Calculated properties

## PtPbS (P213, No. 198), temperature: 300
Boltzmann equation in r²SCAN+rVV10 results
mean lattice thermal conductivity at 300 K by the Boltzmann equation in r2SCAN: 9.85 W/(m K)
lattice thermal conductivity in its worst direction at 300 K by the Boltzmann equation in r2SCAN: 9.85 W/(m K)
ratio of the best direction's lattice thermal conductivity to the worst's at 300 K by the Boltzmann equation in r2SCAN: 1.00
mean width of the phonons, as a share of their frequency, at 300 K by the Boltzmann equation in r2SCAN: 0.40 %
share of the lattice thermal conductivity that is tunnelling between modes at 300 K by the Boltzmann equation in r2SCAN: 1.00 %

## AlGaAuAgTe4 (I-4, No. 82), temperature: 300
Boltzmann equation in r²SCAN+rVV10 results
mean lattice thermal conductivity at 300 K by the Boltzmann equation in r2SCAN: 0.46 W/(m K)
lattice thermal conductivity in its worst direction at 300 K by the Boltzmann equation in r2SCAN: 0.40 W/(m K)
ratio of the best direction's lattice thermal conductivity to the worst's at 300 K by the Boltzmann equation in r2SCAN: 1.23
mean width of the phonons, as a share of their frequency, at 300 K by the Boltzmann equation in r2SCAN: 7.48 %
share of the lattice thermal conductivity that is tunnelling between modes at 300 K by the Boltzmann equation in r2SCAN: 23.72 %

## Ca2TeSe (R-3m), temperature: 300, grain: 20
Boltzmann equation in r²SCAN+rVV10 results
mean lattice thermal conductivity at 300 K by the Boltzmann equation in r2SCAN: 6.82 W/(m K)
lattice thermal conductivity in its worst direction at 300 K by the Boltzmann equation in r2SCAN: 6.63 W/(m K)
ratio of the best direction's lattice thermal conductivity to the worst's at 300 K by the Boltzmann equation in r2SCAN: 1.08
mean width of the phonons, as a share of their frequency, at 300 K by the Boltzmann equation in r2SCAN: 1.15 %
share of the lattice thermal conductivity that is tunnelling between modes at 300 K by the Boltzmann equation in r2SCAN: 1.27 %
mean lattice thermal conductivity in r2SCAN with dispersion forces at 300 K in grains of 20 nm: 2.6 W/(m K)

## GdYH2O2 (I-42d), temperature: 300
Boltzmann equation in r²SCAN results
remark: without scattering by spins
mean lattice thermal conductivity at 300 K by the Boltzmann equation in r2SCAN: 20.46 W/(m K)
lattice thermal conductivity in r2SCAN at 300 K in the worst direction: 20.4 W/(m K)
ratio of the best direction's lattice thermal conductivity to the worst's at 300 K by the Boltzmann equation in r2SCAN: 1.01

## AlGaO3 (P63/mmc, No. 194), temperature: 300, grain: 20
Boltzmann equation in r²SCAN results
mean lattice thermal conductivity at 300 K by the Boltzmann equation in r2SCAN: 11.88 W/(m K)
lattice thermal conductivity in its worst direction at 300 K by the Boltzmann equation in r2SCAN: 11.83 W/(m K)
ratio of the best direction's lattice thermal conductivity to the worst's at 300 K by the Boltzmann equation in r2SCAN: 1.01
mean width of the phonons, as a share of their frequency, at 300 K by the Boltzmann equation in r2SCAN: 2.19 %
share of the lattice thermal conductivity that is tunnelling between modes at 300 K by the Boltzmann equation in r2SCAN: 4.66 %
mean lattice thermal conductivity in r2SCAN at 300 K in grains of 20 nm: 6.4 W/(m K)

## PbCs2Ge (P-42c, No. 112), temperature: 300
Boltzmann equation in r²SCAN results
mean lattice thermal conductivity at 300 K by the Boltzmann equation in r2SCAN: 0.17 W/(m K)
lattice thermal conductivity in its worst direction at 300 K by the Boltzmann equation in r2SCAN: 0.15 W/(m K)
ratio of the best direction's lattice thermal conductivity to the worst's at 300 K by the Boltzmann equation in r2SCAN: 1.12
mean width of the phonons, as a share of their frequency, at 300 K by the Boltzmann equation in r2SCAN: 6.94 %
share of the lattice thermal conductivity that is tunnelling between modes at 300 K by the Boltzmann equation in r2SCAN: 53.24 %

## Li3Be3As2P (P4/nmm), temperature: 300
Boltzmann equation in r²SCAN results
mean lattice thermal conductivity at 300 K by the Boltzmann equation in r2SCAN: 6.51 W/(m K)
lattice thermal conductivity in r2SCAN at 300 K in the worst direction: 2.13 W/(m K)
ratio of the lattice thermal conductivity in r2SCAN at 300 K in the best direction to that in the worst: 4.1
mean width of the phonons, as a share of their frequency, in r2SCAN at 300 K: 2.7 %
share of the lattice thermal conductivity that is tunnelling between modes at 300 K by the Boltzmann equation in r2SCAN: 5.06 %

## BeCaO2 (P3121, No. 152), temperature: 300, grain: 20
Boltzmann equation in r²SCAN results
mean lattice thermal conductivity at 300 K by the Boltzmann equation in r2SCAN: 9.37 W/(m K)
lattice thermal conductivity in its worst direction at 300 K by the Boltzmann equation in r2SCAN: 8.77 W/(m K)
ratio of the best direction's lattice thermal conductivity to the worst's at 300 K by the Boltzmann equation in r2SCAN: 1.20
mean width of the phonons, as a share of their frequency, at 300 K by the Boltzmann equation in r2SCAN: 1.65 %
share of the lattice thermal conductivity that is tunnelling between modes at 300 K by the Boltzmann equation in r2SCAN: 5.07 %
mean lattice thermal conductivity in r2SCAN at 300 K in grains of 20 nm: 3.6 W/(m K)

## 4H-SiC (P63mc), temperature: 300
Boltzmann equation in r²SCAN results
mean lattice thermal conductivity at 300 K by the Boltzmann equation in r2SCAN: 395.66 W/(m K)
lattice thermal conductivity in r2SCAN at 300 K in the worst direction: 335 W/(m K)
ratio of the best direction's lattice thermal conductivity to the worst's at 300 K by the Boltzmann equation in r2SCAN: 1.27
mean width of the phonons, as a share of their frequency, at 300 K by the Boltzmann equation in r2SCAN: 0.13 %
share of the lattice thermal conductivity that is tunnelling between modes at 300 K by the Boltzmann equation in r2SCAN: 0.09 %
measured: thermal conductivity = 4.9 W/(cm K) (4H, 300 K)

## Ge3As4 (Pnma), temperature: 300
Boltzmann equation in r²SCAN results
mean lattice thermal conductivity at 300 K by the Boltzmann equation in r2SCAN: 11.16 W/(m K)
lattice thermal conductivity in r2SCAN at 300 K in the worst direction: 1.98 W/(m K)
ratio of the lattice thermal conductivity in r2SCAN at 300 K in the best direction to that in the worst: 13.2
mean width of the phonons, as a share of their frequency, in r2SCAN at 300 K: 0.4 %
share of the lattice thermal conductivity that is tunnelling between modes at 300 K by the Boltzmann equation in r2SCAN: 0.48 %

## LaInN2 (R-3m), temperature: 300
Boltzmann equation in r²SCAN results
mean lattice thermal conductivity at 300 K by the Boltzmann equation in r2SCAN: 4.03 W/(m K)
lattice thermal conductivity in its worst direction at 300 K by the Boltzmann equation in r2SCAN: 3.99 W/(m K)
ratio of the best direction's lattice thermal conductivity to the worst's at 300 K by the Boltzmann equation in r2SCAN: 1.03
mean width of the phonons, as a share of their frequency, in r2SCAN at 300 K: 5.6 %
share of the lattice thermal conductivity that is tunnelling between modes at 300 K by the Boltzmann equation in r2SCAN: 7.15 %

## Al4Zr3O12 (P4/nbm), temperature: 300
Boltzmann equation in r²SCAN results
mean lattice thermal conductivity at 300 K by the Boltzmann equation in r2SCAN: 7.25 W/(m K)
lattice thermal conductivity in r2SCAN at 300 K in the worst direction: 7.20 W/(m K)
ratio of the best direction's lattice thermal conductivity to the worst's at 300 K by the Boltzmann equation in r2SCAN: 1.00
mean width of the phonons, as a share of their frequency, at 300 K by the Boltzmann equation in r2SCAN: 1.80 %
share of the lattice thermal conductivity that is tunnelling between modes at 300 K by the Boltzmann equation in r2SCAN: 12.18 %

## Ir2Pt8Te3Se17 (Pm, No. 6), temperature: 300
Boltzmann equation in r²SCAN results
mean lattice thermal conductivity at 300 K by the Boltzmann equation in r2SCAN: 19.04 W/(m K)
lattice thermal conductivity in r2SCAN at 300 K in the worst direction: 1.74 W/(m K)
ratio of the lattice thermal conductivity in r2SCAN at 300 K in the best direction to that in the worst: 22.7
mean width of the phonons, as a share of their frequency, in r2SCAN at 300 K: 0.3 %
share of the lattice thermal conductivity that is tunnelling between modes at 300 K by the Boltzmann equation in r2SCAN: 0.91 %

## AlBeAgO3 (P3m1, No. 156), temperature: 300, grain: 20
Boltzmann equation in r²SCAN results
mean lattice thermal conductivity at 300 K by the Boltzmann equation in r2SCAN: 48.66 W/(m K)
lattice thermal conductivity in its worst direction at 300 K by the Boltzmann equation in r2SCAN: 24.42 W/(m K)
ratio of the best direction's lattice thermal conductivity to the worst's at 300 K by the Boltzmann equation in r2SCAN: 2.49
mean width of the phonons, as a share of their frequency, at 300 K by the Boltzmann equation in r2SCAN: 0.65 %
share of the lattice thermal conductivity that is tunnelling between modes at 300 K by the Boltzmann equation in r2SCAN: 0.30 %
mean lattice thermal conductivity in r2SCAN at 300 K in grains of 20 nm: 16.3 W/(m K)

## Pt6AsS11 (P2/m, No. 10)
Boltzmann equation in r²SCAN results
remark: without scattering by electrons
mean lattice thermal conductivity at 300 K by the Boltzmann equation in r2SCAN: 30.19 W/(m K)

## SnBaS3 (Pnma, No. 62), temperature: 300
Boltzmann equation in r²SCAN results
mean lattice thermal conductivity at 300 K by the Boltzmann equation in r2SCAN: 2.46 W/(m K)
lattice thermal conductivity in its worst direction at 300 K by the Boltzmann equation in r2SCAN: 1.96 W/(m K)
ratio of the best direction's lattice thermal conductivity to the worst's at 300 K by the Boltzmann equation in r2SCAN: 1.71
mean width of the phonons, as a share of their frequency, at 300 K by the Boltzmann equation in r2SCAN: 2.50 %
share of the lattice thermal conductivity that is tunnelling between modes at 300 K by the Boltzmann equation in r2SCAN: 7.00 %

## NbAu2CuTeSe3 (Cm, No. 8), temperature: 300
Boltzmann equation in r²SCAN results
mean lattice thermal conductivity at 300 K by the Boltzmann equation in r2SCAN: 1.43 W/(m K)
lattice thermal conductivity in its worst direction at 300 K by the Boltzmann equation in r2SCAN: 1.39 W/(m K)
ratio of the best direction's lattice thermal conductivity to the worst's at 300 K by the Boltzmann equation in r2SCAN: 1.06
mean width of the phonons, as a share of their frequency, at 300 K by the Boltzmann equation in r2SCAN: 4.79 %
share of the lattice thermal conductivity that is tunnelling between modes at 300 K by the Boltzmann equation in r2SCAN: 4.09 %

## SnAl2MgSb4 (I-4, No. 82), temperature: 300
Boltzmann equation in r²SCAN+rVV10 results
mean lattice thermal conductivity at 300 K by the Boltzmann equation in r2SCAN: 14.71 W/(m K)
lattice thermal conductivity in its worst direction at 300 K by the Boltzmann equation in r2SCAN: 13.01 W/(m K)
ratio of the best direction's lattice thermal conductivity to the worst's at 300 K by the Boltzmann equation in r2SCAN: 1.20
mean width of the phonons, as a share of their frequency, at 300 K by the Boltzmann equation in r2SCAN: 0.63 %
share of the lattice thermal conductivity that is tunnelling between modes at 300 K by the Boltzmann equation in r2SCAN: 0.35 %

## AlN (F-43m), temperature: 300, grain: 20
Boltzmann equation in r²SCAN results
mean lattice thermal conductivity at 300 K by the Boltzmann equation in r2SCAN: 312.82 W/(m K)
lattice thermal conductivity in its worst direction at 300 K by the Boltzmann equation in r2SCAN: 312.82 W/(m K)
ratio of the best direction's lattice thermal conductivity to the worst's at 300 K by the Boltzmann equation in r2SCAN: 1.00
mean width of the phonons, as a share of their frequency, at 300 K by the Boltzmann equation in r2SCAN: 0.20 %
share of the lattice thermal conductivity that is tunnelling between modes at 300 K by the Boltzmann equation in r2SCAN: 1.00 %
mean lattice thermal conductivity in r2SCAN at 300 K in grains of 20 nm: 41.3 W/(m K)
measured: AlN (2H, P63mc): thermal conductivity = 2.85 W/(cm K)

## SrBa2C4N2 (P21/c, No. 14), temperature: 300
Boltzmann equation in r²SCAN results
mean lattice thermal conductivity at 300 K by the Boltzmann equation in r2SCAN: 1.29 W/(m K)
lattice thermal conductivity in its worst direction at 300 K by the Boltzmann equation in r2SCAN: 1.21 W/(m K)
ratio of the best direction's lattice thermal conductivity to the worst's at 300 K by the Boltzmann equation in r2SCAN: 1.14
mean width of the phonons, as a share of their frequency, at 300 K by the Boltzmann equation in r2SCAN: 5.38 %
share of the lattice thermal conductivity that is tunnelling between modes at 300 K by the Boltzmann equation in r2SCAN: 19.67 %

## ZnAs (Pbca), temperature: 300
Boltzmann equation in r²SCAN results
mean lattice thermal conductivity at 300 K by the Boltzmann equation in r2SCAN: 3.36 W/(m K)
lattice thermal conductivity in its worst direction at 300 K by the Boltzmann equation in r2SCAN: 2.88 W/(m K)
ratio of the best direction's lattice thermal conductivity to the worst's at 300 K by the Boltzmann equation in r2SCAN: 1.26
mean width of the phonons, as a share of their frequency, at 300 K by the Boltzmann equation in r2SCAN: 3.89 %
share of the lattice thermal conductivity that is tunnelling between modes at 300 K by the Boltzmann equation in r2SCAN: 6.09 %
measured: thermal conductivity = 2 W/(m K) (295 K, total conductivity measured at 2-400 K)

## TaHfCeO6 (P312, No. 149), temperature: 300
Boltzmann equation in r²SCAN results
remark: without scattering by spins
mean lattice thermal conductivity at 300 K by the Boltzmann equation in r2SCAN: 5.67 W/(m K)
lattice thermal conductivity in r2SCAN at 300 K in the worst direction: 4.60 W/(m K)
ratio of the best direction's lattice thermal conductivity to the worst's at 300 K by the Boltzmann equation in r2SCAN: 1.34

## Sn3RbSb3 (Pnma, No. 62), temperature: 300
Boltzmann equation in r²SCAN results
mean lattice thermal conductivity at 300 K by the Boltzmann equation in r2SCAN: 0.78 W/(m K)
lattice thermal conductivity in its worst direction at 300 K by the Boltzmann equation in r2SCAN: 0.19 W/(m K)
ratio of the best direction's lattice thermal conductivity to the worst's at 300 K by the Boltzmann equation in r2SCAN: 8.96
mean width of the phonons, as a share of their frequency, at 300 K by the Boltzmann equation in r2SCAN: 1.70 %
share of the lattice thermal conductivity that is tunnelling between modes at 300 K by the Boltzmann equation in r2SCAN: 9.26 %

## zircon-type TaBO4, temperature: 300, grain: 1000
Boltzmann equation in r²SCAN results
mean lattice thermal conductivity at 300 K by the Boltzmann equation in r2SCAN: 46.14 W/(m K)
lattice thermal conductivity in its worst direction at 300 K by the Boltzmann equation in r2SCAN: 43.16 W/(m K)
ratio of the best direction's lattice thermal conductivity to the worst's at 300 K by the Boltzmann equation in r2SCAN: 1.21
mean width of the phonons, as a share of their frequency, at 300 K by the Boltzmann equation in r2SCAN: 0.65 %
share of the lattice thermal conductivity that is tunnelling between modes at 300 K by the Boltzmann equation in r2SCAN: 0.99 %
mean lattice thermal conductivity in grains of 1000 nm at 300 K by the Boltzmann equation in r2SCAN: 35.26 W/(m K)

## In5CuTe8 (I-4m2, No. 119), temperature: 300
Boltzmann equation in r²SCAN+rVV10 results
mean lattice thermal conductivity at 300 K by the Boltzmann equation in r2SCAN: 3.00 W/(m K)
lattice thermal conductivity in its worst direction at 300 K by the Boltzmann equation in r2SCAN: 2.99 W/(m K)
ratio of the best direction's lattice thermal conductivity to the worst's at 300 K by the Boltzmann equation in r2SCAN: 1.01
mean width of the phonons, as a share of their frequency, at 300 K by the Boltzmann equation in r2SCAN: 1.29 %
share of the lattice thermal conductivity that is tunnelling between modes at 300 K by the Boltzmann equation in r2SCAN: 2.54 %

## AlGaN2 (R3m, No. 160), temperature: 300, grain: 20
Boltzmann equation in r²SCAN results
mean lattice thermal conductivity at 300 K by the Boltzmann equation in r2SCAN: 154.85 W/(m K)
lattice thermal conductivity in its worst direction at 300 K by the Boltzmann equation in r2SCAN: 122.25 W/(m K)
ratio of the best direction's lattice thermal conductivity to the worst's at 300 K by the Boltzmann equation in r2SCAN: 1.40
mean width of the phonons, as a share of their frequency, at 300 K by the Boltzmann equation in r2SCAN: 0.31 %
share of the lattice thermal conductivity that is tunnelling between modes at 300 K by the Boltzmann equation in r2SCAN: 0.36 %
mean lattice thermal conductivity in r2SCAN at 300 K in grains of 20 nm: 20.1 W/(m K)

## HgCuAgSiTe4 (I-4, No. 82), temperature: 300
Boltzmann equation in r²SCAN results
mean lattice thermal conductivity at 300 K by the Boltzmann equation in r2SCAN: 0.95 W/(m K)
lattice thermal conductivity in its worst direction at 300 K by the Boltzmann equation in r2SCAN: 0.95 W/(m K)
ratio of the best direction's lattice thermal conductivity to the worst's at 300 K by the Boltzmann equation in r2SCAN: 1.02
mean width of the phonons, as a share of their frequency, at 300 K by the Boltzmann equation in r2SCAN: 4.70 %
share of the lattice thermal conductivity that is tunnelling between modes at 300 K by the Boltzmann equation in r2SCAN: 8.43 %

## Mn2LaNaAs2O (P4/nmm, No. 129), temperature: 300
Boltzmann equation in r²SCAN results
remark: without scattering by spins
mean lattice thermal conductivity at 300 K by the Boltzmann equation in r2SCAN: 6.13 W/(m K)
lattice thermal conductivity in r2SCAN at 300 K in the worst direction: 1.88 W/(m K)
ratio of the lattice thermal conductivity in r2SCAN at 300 K in the best direction to that in the worst: 4.4

## HgCa2AsP (Cmc21, No. 36), temperature: 300
Boltzmann equation in r²SCAN+rVV10 results
mean lattice thermal conductivity at 300 K by the Boltzmann equation in r2SCAN: 0.69 W/(m K)
lattice thermal conductivity in its worst direction at 300 K by the Boltzmann equation in r2SCAN: 0.50 W/(m K)
ratio of the best direction's lattice thermal conductivity to the worst's at 300 K by the Boltzmann equation in r2SCAN: 1.71
mean width of the phonons, as a share of their frequency, in r2SCAN with dispersion forces at 300 K: 7.0 %
share of the lattice thermal conductivity that is tunnelling between modes in r2SCAN with dispersion forces at 300 K: 26 %

## Nb3NiBiPb3O13 (Cc, No. 9), temperature: 300
Boltzmann equation in r²SCAN results
remark: without scattering by spins
mean lattice thermal conductivity at 300 K by the Boltzmann equation in r2SCAN: 0.91 W/(m K)
lattice thermal conductivity in its worst direction at 300 K by the Boltzmann equation in r2SCAN: 0.82 W/(m K)
ratio of the best direction's lattice thermal conductivity to the worst's at 300 K by the Boltzmann equation in r2SCAN: 1.21

## In3AgCs2Te6 (C2/c, No. 15), temperature: 300
Boltzmann equation in r²SCAN results
mean lattice thermal conductivity at 300 K by the Boltzmann equation in r2SCAN: 0.24 W/(m K)
lattice thermal conductivity in its worst direction at 300 K by the Boltzmann equation in r2SCAN: 0.19 W/(m K)
ratio of the best direction's lattice thermal conductivity to the worst's at 300 K by the Boltzmann equation in r2SCAN: 1.47
mean width of the phonons, as a share of their frequency, in r2SCAN at 300 K: 6.7 %
share of the lattice thermal conductivity that is tunnelling between modes in r2SCAN at 300 K: 53 %

## AlLuGeO5 (Pbam, No. 55), temperature: 300
Boltzmann equation in r²SCAN results
mean lattice thermal conductivity at 300 K by the Boltzmann equation in r2SCAN: 7.98 W/(m K)
lattice thermal conductivity in r2SCAN at 300 K in the worst direction: 6.80 W/(m K)
ratio of the best direction's lattice thermal conductivity to the worst's at 300 K by the Boltzmann equation in r2SCAN: 1.27
mean width of the phonons, as a share of their frequency, at 300 K by the Boltzmann equation in r2SCAN: 1.59 %
share of the lattice thermal conductivity that is tunnelling between modes at 300 K by the Boltzmann equation in r2SCAN: 7.70 %